{"formula": "NaOH", "sg": "R3m", "xc": "BLYP", "volume [Å³ per atom]": 11.0, "experimental value": "NaOH (P21/m): volume = 10.98 Å³/atom (diffraction)"}
{"formula": "Al3CuCo3", "sg": "R3m", "case": "uniaxial strain ε = +1.5% along [0001]", "xc": "DFT (PBEsol)", "remark": "doubtful", "volume [Å³ per atom]": 12.4}
{"formula": "SrP", "sg": "P63/mmc", "case": "started as NiAs type", "xc": "PET-OMAD-S (machine-learned potential)", "energy relative to the C2/m structure [meV/atom]": 284.1}
{"formula": "RhCoNaF6", "sg": "P312", "xc": "r2SCAN meta-GGA", "volume [Å³ per atom]": 12.8}
{"formula": "C10H6Cl2AuI4N2", "sg": "P-1", "xc": "r²SCAN+D3(BJ)-ATM", "density of states within about 0.4 eV of the Fermi level [states/eV per atom]": 0.112}
{"formula": "C12H12S4", "sg": "P2_1/c", "case": "under an applied pressure of 4 GPa", "xc": "DFT-LDA", "computed smallest direct gap [eV]": 0.517}
{"formula": "Li2RbSbCl6", "sg": "R-3", "xc": "DFT (PBEsol)", "lowest optical phonon at the zone centre (negative if imaginary) [cm⁻¹]": 46.21}
{"formula": "Ga2PdCo2IrMn2", "sg": "P-4m2", "case": "under an applied pressure of 2 GPa", "xc": "DFT-LDA", "magnetic moment [μB per atom]": 1.11}
{"formula": "YAg4In", "sg": "Cmmm", "xc": "r2SCAN meta-GGA", "volume [Å³ per atom]": 20.9}
{"formula": "MoNb10", "sg": "C2/m", "case": "under an applied pressure of 2 GPa", "xc": "r2SCAN meta-GGA", "volume [Å³ per atom]": 17.6}
{"formula": "U2Cs2O7", "sg": "C2/m", "case": "under biaxial strain of +1.5% in the (001) plane", "xc": "DFT (PBEsol)", "lowest optical phonon at the zone centre (negative if imaginary) [cm⁻¹]": 38.61, "mean electronic relative permittivity": 4.055, "long-wavelength refractive index (mean over directions)": 2.014}
{"formula": "FeZn2", "sg": "I4/mmm", "case": "spins up-up-down", "xc": "DFT (PBEsol)", "density of states within about 0.4 eV of the Fermi level [states/eV per atom]": 0.676, "spin polarisation near the Fermi level [%]": -12.05, "largest spin moment on one atom [μB]": 2.274, "energy relative to the parallel start [meV per Fe atom]": 186.5}